Simulation summary

HSE06+D3 gives SnSeS (space group P3m1) ((2,2) superlattice) an average volume per atom of 25 Å³/atom.
rVV10 predicts that AcHClI (space group R3m) has an average volume per atom of 29 Å³/atom.
DFT (r2SCAN) gives LaV$_2$Si$_2$C (space group P4/mmm) an average volume per atom of 15 Å³/atom.
BEEF-vdW predicts that Nb2MoCu (space group P4/mmm) has an average volume per atom of 16 Å³/atom.
DFT (PBEsol) gives NaLiB$_2$C$_2$ (space group P-3m1) ((1,1) superlattice) an average volume per atom of 8 Å³/atom.
DFT (PBEsol) predicts that SrAuSn$_2$ (space group Cmcm) has an average volume per atom of 27 Å³/atom.
PET-OMat-S (machine-learned potential) gives MoWCr$_2$Ni$_2$ (space group Pmma) ((2,2) superlattice) an average volume per atom of 13 Å³/atom.
PET-OMat-S (machine-learned potential) predicts that Sr$_2$MnZnO$_2$SeS (space group P3m1) ((1,1) superlattice) has an average volume per atom of 21 Å³/atom.
DFT (PBEsol) predicts that Cr3Sn (space group P63/mmc) has an average volume per atom of 14 Å³/atom.
hybrid DFT (HSE06) predicts that Pb$_2$Hg$_2$S$_3$Se (space group R3m) has an average volume per atom of 26 Å³/atom.
SevenNet-0 (machine-learned potential) predicts that CaCdO$_2$ (space group P4/mmm) ((1,1) superlattice) has an average volume per atom of 14 Å³/atom.
DFT (PBEsol) predicts that Hf$_2$CuPd (space group P4mm) ((1,1) superlattice) has an average volume per atom of 17 Å³/atom.
hybrid DFT (HSE06) gives HgZnS$_2$ (space group Cm) an average volume per atom of 23 Å³/atom.
DFT (r2SCAN) gives Cu$_3$AsSe$_2$S$_2$ (space group Cmm2) ((1,1) superlattice) an average volume per atom of 20 Å³/atom.
As measured, YSi2 (P6/mmm) has a volume of 17.71 Å³/atom (diffraction). r²SCAN+SOC gives tetragonal yttrium disilicide an average volume per atom of 19 Å³/atom.
MS-B86bl gives TaTiSi$_2$ (space group Pmc2$_1$) ((2,2) superlattice) an average volume per atom of 15 Å³/atom.
AM05 gives NaAgCdSe$_2$ (space group P3m1) an average volume per atom of 23 Å³/atom.
DFT (r2SCAN) gives Tl$_2$Al$_2$P$_2$SbAs (space group Pmm2) ((1,1) superlattice) an average volume per atom of 27 Å³/atom.
DFT (PBEsol) predicts that Cd$_4$SeTe$_3$ (space group R3m) has an average volume per atom of 33 Å³/atom.
r²SCAN+D3(BJ) predicts that NbS2 (space group P63mc) has an average volume per atom of 19 Å³/atom.
DFT (PBEsol) gives Pd$_6$SnPb (space group Fm-3m) ((1,1) superlattice) an average volume per atom of 16 Å³/atom.
PET-OMAD-S (machine-learned potential) predicts that Ca$_4$AgAuN$_2$ (space group C2/m) ((2,2) superlattice) has an average volume per atom of 19 Å³/atom.
r²SCAN+rVV10 predicts that AlGaB$_2$N$_3$Sb (space group R3m) ((2,2) superlattice) has an average volume per atom of 11 Å³/atom.
DFT (r2SCAN) gives HfFeIr$_2$Co$_2$AlGa (space group Pm) ((2,2) superlattice) an average volume per atom of 14 Å³/atom.